DFT results

[HSE06 hybrid DFT] CuAu-ordered InGaP2: computed band gap = 1.75 eV [measured: Ga0.5In0.5P (alloy, F-43m): band gap = 1.9 eV (298 K, direct, random alloy (disordered Ga/In))]
[HSE06 hybrid DFT] La4O4SeS2 (#38): computed band gap = 3.17 eV
[GW (G0W0 from r2SCAN)] ScInS3 (I41md), start: r²SCAN: computed band gap = 2.33 eV
[G0W0 with spin-orbit coupling] AgAlGeSe4 (#82): computed band gap = 2.67 eV [measured: AgAlGeSe4 (phase not stated): band gap = 2.02 eV]
[HSE06 hybrid DFT] In2Te3 (Imm2): computed band gap = 0.93 eV [measured: In2Te3 (defect zincblende, F-43m): band gap = 1.12 eV]
[an optimally tuned hybrid with spin-orbit coupling] Bi2Ga4O9 (Pbam): computed band gap = 4.80 eV [measured: band gap = 2.75 eV (powder)]
[HSE06 hybrid DFT] Sr2Mg2P3 (#12): computed band gap = 1.10 eV
[DD-r2SCANH with spin-orbit coupling] Rb2Cu2ZrS4 (#12): computed band gap = 0.92 eV
[HSE06 hybrid DFT] orthorhombic Sr2ScGaO5: computed band gap = 4.48 eV
[DD-RSH-CAM with spin-orbit coupling] Cs2GeTe3O12 (R-3m): computed band gap = 4.02 eV
[r2SCAN meta-GGA] MnSb3 (Im-3): computed band gap = 0.00 eV
[HSE06 hybrid DFT] CuP10 (#2): computed band gap = 1.67 eV
[HSE06 with spin-orbit coupling] Ba2Lu(BO3)2Cl (#11): computed band gap = 5.89 eV
[HSE06 hybrid DFT] Sr8Al12PoO24Se (P-43m): computed band gap = 3.57 eV
[HSE06 hybrid DFT] Au2InAlO4 (#164): computed band gap = 1.09 eV
[r2SCAN+rVV10] hcp thulium, nonmagnetic calculation (remark: 4f levels left out): computed band gap = 0.00 eV [measured: Tm (P63/mmc): band gap = 0 eV (a metal, no gap)]
[HSE06 hybrid DFT] ZnBeSi2N4 (#4): computed band gap = 5.89 eV
[DD-r2SCANH with spin-orbit coupling] Mg2HgSe3 (I-4m2): computed band gap = 2.38 eV
[DFT (PBEsol)] Ni (nickel): computed band gap = 0.00 eV [measured: band gap = 0 eV (a metal, no gap)]
[an optimally tuned hybrid with spin-orbit coupling] monoclinic LiYO2: computed band gap = 6.84 eV
[DD-r2SCANH with spin-orbit coupling] CdBeS2 (#122): computed band gap = 4.14 eV
[HSE06 hybrid DFT] C12F12 (#176): computed band gap = 5.78 eV [measured: C12F12 (fluorographene): optical gap = 3.1 eV (fluorinated graphene paper, approximate, optical transmission)]
[HSE06 hybrid DFT] GaAlTeO6 (#102): computed band gap = 3.80 eV
[HSE06 hybrid DFT] Sn2Sb2Te4S (#164): computed band gap = 0.51 eV